Calculated properties

Formula & Symmetry & Case & experiment & Functional & Result \\
\hline
SiO2 & C2/c, No. 15 & - & - & PBE & magnetization M 0.00 Bohr magnetons per atom \\
WTe2 & Pa-3, No. 205 & - & - & r²SCAN+rVV10 & magnetization M 0.68 Bohr magnetons per atom \\
RbFeF4 & Pbcm & - & volume = 15.30 Å³/atom (diffraction) & r²SCAN+U & average volume per atom 15.3 Å^3/atom \\
WRu8Pt & Amm2 & - & - & r2SCAN & magnetization M 0.00 Bohr magnetons per atom \\
TiBiLaO6 & P312, No. 149 & - & - & PBE & magnetization M 0.00 Bohr magnetons per atom \\
Si2I5 & P-1, No. 2 & - & - & r²SCAN+D4 & average volume per atom 41.4 Å^3/atom \\
LiNa2P & P63/mmc, No. 194 & - & - & LAK & ρ 1.78 g/cm^3; formation energy with respect to competing phases -9 meV/atom \\
Co3PtN & Pm-3m & double counting: fixed, kelvin: 600 & - & PBEsol+DMFT at 600 K with a fixed double counting & magnetic-ion share of the DMFT DOS at the gap edge where that share is smaller (0 if gapless or if a wide band sets the gap) 0.0 % \\
V2MoO6 & C2/m & - & - & r2SCAN & E_form -2.45 eV atom⁻¹ \\
MgBa & Cmcm, No. 63 & - & - & PBE & E_form -0.01 eV atom⁻¹ \\
CuCsSe4 & P21, No. 4 & - & - & r2SCAN & ρ 3.79 g/cm^3; E_coh 2.90 eV atom⁻¹ \\
Mn2SrSi2 & I4/mmm, No. 139 & - & - & PBE & magnetization M 0.00 Bohr magnetons per atom \\
Sc2PtBaS6 & P-1, No. 2 & - & - & HSE06 & computed lowest direct bandgap 2.42 eV \\
GdHg3 & Pm-3m & - & - & r2SCAN & computed bandgap 0.00 eV \\
BiVO4 & R3 & - & - & PBE & computed bandgap 2.56 eV \\
Be2Cu5I9 & P1, No. 1 & - & - & r²SCAN+rVV10 & magnetization M 0.00 Bohr magnetons per atom \\